DFT results

DFT-PBEsol run on rubidium hexafluoroiridate(V) in #166, constrained to the KIrF6 lattice finished: net magnetic moment = 0.25 μB per atom
LDA+SOC run on L12 trinickel aluminide finished: net magnetic moment = 0.12 μB per atom [experiment: net moment 0.0563 μB/atom (at a low temperature)]
DFT (r2SCAN) run on CrFe3 in #194 (remark: doubtful: it relaxed to a cell whose proportions differ from the given one's by over 8%) finished: net magnetic moment = 1.10 μB per atom
SCAN run on W3CoNi4 in #123 finished: net magnetic moment = 0.29 μB per atom
DFT (r2SCAN) run on CoCu5Pd3 in #44, at 10 GPa (remark: doubtful: the run may have ended in a false, metastable or unconverged electronic or spin state) finished: net magnetic moment = 0.26 μB per atom
WC run on NbMn2Fe in #123, constrained to the NbRu2Fe lattice finished: net magnetic moment = 1.20 μB per atom
HISS run on CaFeIrGe2 in I-4m2, +1.5% biaxial strain in the (100) plane, other dimensions held finished: net magnetic moment = 0.68 μB per atom
WC run on VFeCoGe in P4mm finished: net magnetic moment = 0.46 μB per atom [experiment: VFeCoGe (alloy, Im-3m): saturation moment per atom 0.4481 μB (100 K, magnetization isotherm to 3 T)]
mBEEF run on CrPt in #123 finished: net magnetic moment = 0.00 μB per atom
rSCAN run on ReFeGe in #194, constrained to the MnFeGe lattice finished: net magnetic moment = 0.97 μB per atom
DFT (r2SCAN) run on chromium titanium aluminium carbide in #194, under uniaxial strain of -2% in the [0001] direction finished: net magnetic moment = 0.49 μB per atom
MS2 run on MnSnS4 in #10, ferromagnetically ordered finished: net magnetic moment = 0.50 μB per atom
DFT (r2SCAN) run on Co4Ni3Ga in #139, biaxially strained by +1% in the (001) plane, cell otherwise fixed finished: net magnetic moment = 1.10 μB per atom
WC run on Co3Ti2Si in #164 finished: net magnetic moment = 0.38 μB per atom
DFT-PBEsol run on La2MnZnAs2Se2 in P-4m2 (remark: not the ground state) finished: net magnetic moment = 0.00 μB per atom
DFT (r2SCAN) run on FeIrCuZn in #216 finished: net magnetic moment = 0.90 μB per atom